Calculated properties

| Crystal | Space group | Case | Functional | Result | lab value |
|---|---|---|---|---|---|
| ordered W₀.₅Mo₀.₅Ni | P4/mmm | lattice fixed to that of WMoRu₂ | PBEsol | bulk modulus 153 GPa | - |
| Ca₂In | P6̄2m | - | HSE12 | volume 34 Å³ per atom | Ca2In (Pnma): volume = 32.53 Å³/atom (diffraction) |